compound & symmetry & system & theory & remark & magnetic moment per atom [μ_B/atom] & experiment \\
\hline
copper manganese oxide (CuMnO$_2$) & P$\bar{1}$, no. 2 & +2% biaxial strain in the (001) plane, other dimensions held & DFT (r2SCAN) & - & 0.00 & - \\
scandium iron oxide (Sc$_4$Fe$_2$O) & I4/mmm, no. 139 & - & DFT (PBEsol) & - & 0.22 & - \\
TaNiCo4 & F-43m & - & DFT (PBEsol) & doubtful & 0.64 & - \\
inverse Heusler Mn$_2$CoGe & - & -2.25% biaxial strain in the (001) plane & PBEsol+SOC & - & 0.75 & unstrained Mn2CoGe (F-43m): saturation moment per atom = 0.7475 μB (polycrystal, 5 K, SQUID) \\
Np-Al compound NpAl$_3$ & Pm$\bar{3}$m, no. 221 & +1.5% uniaxial strain along [110] & LDA (VWN) & not the ground state & 0.96 & - \\
Co-Ag-Al compound Co$_2$Ag$_3$Al$_3$ & P4/mmm, no. 123 & at 7.5 GPa & HSEsol & - & 0.33 & - \\
magnesium manganese oxide (Mg$_3$MnO$_4$) & Cmmm, no. 65 & - & PBEsol+SOC & - & 0.00 & - \\
VMnPt4Al2 & P4mm, tetragonal & shear strain of +2.25% between the [100] and [001] directions & hybrid DFT (HSE06) & - & 0.00 & - \\
Fe4Pt6CoNi & P4/mmm & at 2 GPa & DFT (PBEsol) & - & 1.31 & - \\
InFeGaF6 & C2 & spins parallel & HISS & - & 0.44 & - \\
calcium nickel nitride (Ca$_2$NiN$_2$) & I4/mmm, no. 139 & +3.6% shear strain between [001] and [110] & HSEsol & - & 0.00 & - \\
praseodymium silver oxide (PrAgO$_3$) & R$\bar{3}$c, no. 167 & - & DFT (PBEsol) & doubtful: the run may have ended in a false, metastable or unconverged electronic or spin state & 0.00 & - \\
MnLi$_2$SiTe$_4$ & I$\bar{4}$2m, no. 121 & on the lattice of MgLi2SiTe4 & TASK & - & 0.63 & - \\
stannite-type Cu$_2$MnGeSe$_4$ & - & - & DFT (r2SCAN) & - & 0.62 & - \\
Ni7Sb & Fm-3m & - & DFT (LDA) & - & 0.21 & - \\
strontium manganese oxide (Sr$_2$MnO$_3$) & C2/c, no. 15 & -1% biaxial strain in the (001) plane & DFT (r2SCAN) & not the ground state & 0.83 & - \\
Mn-Hg-Ga compound Mn$_2$HgGa & P4/mmm, no. 123 & - & DFT (LDA) & - & 1.34 & - \\
barium iron copper oxide (Ba$_2$FeCuO$_4$) & C2/m, no. 12 & at 4.5 GPa & HISS & - & 0.00 & - \\
Mn-Co-In compound MnCo$_4$In$_5$ & P4/mmm, no. 123 & - & DFT (PBEsol) & - & 0.25 & - \\
manganese gallium germanide (MnGaGe) & P4/nmm, no. 129 & - & LDA+SOC & - & 0.53 & saturation moment per atom = 0.5533 μB (4.2 K, saturation magnetization) \\
Ni-Co compound Ni$_7$Co & R$\bar{3}$m, no. 166 & - & DFT (LDA) & - & 0.68 & - \\
Gd$_4$BiSbN$_4$ & P4/mmm, no. 123 & on the lattice of Gd4BiSbO4 & BEEF-vdW & - & 2.47 & - \\
Rb2MnH4 & I4/mmm & - & hybrid DFT (HSE06) & not the ground state & 0.71 & - \\
TiV$_3$S$_2$Se$_4$Te$_2$ & P3m1, no. 156 & - & r²SCAN+D3(BJ) & - & 0.35 & - \\